formula	space group	case	theory	remark	result	lab value
tetragonal Ru4RhAl5	P4/m	(101) face, 10.8 Å film	HISS	doubtful: it includes the strain energy of another functional's geometry	surface energy σ 2.9 J/m²	-
Pt3Se4	R-3m	-	GFN1-xTB (tight binding)	-	DOS near EF (about ±0.4 eV) 0.549 states/eV per atom	-
CaGeO3 wollastonite	-	Cd-on-Ge substitution (site 2 of 3), 1 in 6	r2SCAN0	-	calculated HOMO-LUMO gap 3.564 eV; net spin magnetic moment per cell 2 μ_B; largest on-site spin moment 0.892 μ_B	-
HfGe	Cmcm	(100) surface, 9.3 Å film	DFT-r2SCAN	doubtful	DOS near EF (about ±0.2 eV) 0.588 states/eV per atom	-
tetragonal FeRh2Ge	I4/mmm	(100) face, 7.9 Å film	DFT-PBEsol	-	⟨dNN⟩ 2.553 Å; separation of the film's two opposite outermost atomic planes 6.056 Å; minimum nearest-neighbour distance 2.509 Å	-
cubic Mn2CoGa	F-43m	-	r2SCAN+rVV10	-	DOS near EF (about ±0.4 eV) 0.389 states/eV per atom; spin polarisation near the Fermi level 12.87 %; largest on-site spin moment 3.664 μ_B	-
phi-AgIn2	-	Ni-on-Ag substitution, 1 in 8	DFT-PBEsol	-	energy of substitution -0.1 eV	-
Ca2SiTe2Se2	Cmmm	-	DFT-HSE06	-	calculated band gap 0.0 eV	-
monoclinic Cd5B3O9F	Cm	neutral B monovacancy (site 2 of 2), 36-atom cell	DFT-HSE06	doubtful	calculated max. energy gap near EF 2.310 eV	-
orthorhombic CoNi	Pnma	(010) face, 7.9 Å film	PBEsol+DMFT	-	calculated band gap 0.0 eV	-
trigonal Co6PdNi	P3m1	-	EAM (force field)	-	arithmetic mean of the Voigt and Reuss shear moduli 59.91 GPa; Young's modulus E in the Hill approximation 161.7 GPa; C11 259.5 GPa; C12 155.1 GPa; C13 118.7 GPa; C33 305.3 GPa	-
monoclinic ZrTi2PdNi3P4	Pm	-	SevenNet-l3i5 (machine-learned potential)	-	atomic volume 14 Å³ per atom	-
sillimanite (Al2SiO5)	Pnma	Pt-on-Al substitution (6-fold site), 1 in 8	optB86b-vdW	doubtful	calculated max. energy gap near EF 1.080 eV	undoped Al2SiO5 (Pnma): band gap = 9.1 eV (single crystal, XPS valence edge plus core-level electron energy loss onset)
cubic Rb3Bi	-	(110) face, 12.6 Å film	r2SCAN+SOC	doubtful	workfunction 2.2 eV	-
In3Bi3SeS7	Cm	-	PET-OMAD-S (machine-learned potential)	-	ΔHf -0.4 eV atom⁻¹	-
monoclinic Cu2Al2SSe3	C2	Co-on-Cu substitution, 8.33% Co	r2SCAN+rVV10	-	net spin magnetic moment per cell 2 μ_B; largest on-site spin moment 1.822 μ_B	-